Crystal; Symmetry; Functional; MLIP-relaxed volume [A^3/atom]; Formation energy from a machine learning potential at its own optimized geometries [eV/atom]; Formation energy with respect to competing phases, with relaxations and energies from the same ML interatomic potential [meV atom⁻¹]; measured
γ-chromium oxide hydroxide; Cmc21, orthorhombic; the learned potential PET-OMATPES, at its own relaxed structure and not DFT's; 8.84; -1.959; 13; "Cr2O3(H2O) (phase not stated): formation enthalpy -358 kcal/mol (298 K); CrO2H (Pmn21): volume 7.70 Å³/atom (diffraction)"